{"compound": "IrPtSn4", "space_group": "P4/mmm", "method": "PBEsol", "average volume per atom [Å³ per atom]": 21.8}
{"compound": "PdCaTe", "space_group": "No. 216", "method": "B1WC", "calculated Eg [eV]": 0.95}
{"compound": "W", "space_group": "P6/mmm", "experiment": "W (Im-3m): band gap 0 eV (a metal, no gap)", "method": "LDA", "calculated Eg [eV]": 0.00}
{"compound": "Co3AlGe2", "space_group": "No. 191", "system": "at the lattice parameters of SnCo3Ge2", "method": "HSE06", "total magnetic moment per atom [μ_B/atom]": 0.22}
{"compound": "TaCs2OCl5", "space_group": "No. 107", "method": "PBEsol", "C13 [GPa]": 7.36, "C33 [GPa]": 18.51, "C44 [GPa]": 6.58, "Voigt-Reuss-Hill Poisson ratio ν_VRH": 0.269, "polycrystalline longitudinal sound velocity [km/s]": 2.227, "transverse elastic wave velocity in the polycrystal [km/s]": 1.251}
{"compound": "SrLaPt2P2", "space_group": "P-3m1", "method": "r2SCAN", "average volume per atom [Å³ per atom]": 21.6}
{"compound": "Zn2SSe", "space_group": "No. 122", "system": "+0.5% isotropic strain within the (110) plane", "method": "r2SCAN+D4", "average volume per atom [Å³ per atom]": 21.0}
{"compound": "TeSe2", "space_group": "No. 5", "system": "uniaxial strain ε = +1.6% along [010]", "method": "SevenNet-l3i5+D3(BJ) (machine-learned potential)", "remark": "doubtful: it relaxed to a cell whose proportions differ from the given one's by over 8%", "E(ε) − E(0) [meV atom⁻¹]": 4.712, "longitudinal stress in uniaxial tension (+) or compression (−) [GPa]": 0.188}
{"compound": "Ra3BaF8", "space_group": "No. 221", "method": "PBE0-1/3+SOC", "average volume per atom [Å³ per atom]": 21.2}
{"compound": "Al3B2NAs4", "space_group": "No. 160", "method": "r2SCAN", "electronic DOS in a window of about ±0.2 eV centered on the Fermi energy [states/eV per atom]": 0.036}
{"compound": "Sr5Ba3Ge16", "space_group": "No. 6", "method": "HSE06", "remark": "doubtful: the cells may differ in a second way, such as a distortion that only some of them made, so their differences needn't come from the stated change", "calculated direct band gap [eV]": 0.971}
{"compound": "Ga3AuCa2", "space_group": "No. 8", "system": "uniaxial strain ε = -0.8% along [001]", "method": "PBEsol", "lowest optical phonon frequency at Γ (imaginary shown as negative) [1/cm]": 73.75}
{"compound": "AuNiMoTi", "space_group": "No. 99", "method": "PBEsol", "remark": "doubtful: the cell is unstable against strain in DFT", "C11 [GPa]": 205.0, "C12 [GPa]": 250.2, "C13 [GPa]": 151.1, "C33 [GPa]": 307.6, "C44 [GPa]": 78.08}
{"compound": "ZnCd3TeS3", "space_group": "No. 25", "method": "rSCAN", "remark": "doubtful: it includes the strain energy of another functional's geometry", "heat of formation [eV/atom]": -0.73}
{"compound": "InY3S", "space_group": "No. 221", "method": "r2SCAN", "theoretical density [g cm⁻³]": 5.014, "average nearest-neighbor distance ⟨dNN⟩ [Å]": 2.791, "unit-cell parameter a [Å]": 5.155, "mean distance between the yttrium site and the 2 closest atoms [Å]": 2.577}
{"compound": "MoVO5", "space_group": "No. 85", "method": "BEEF-vdW", "remark": "doubtful: it relaxed to a cell whose proportions differ from the given one's by over 8%", "heat of formation [eV/atom]": -2.20}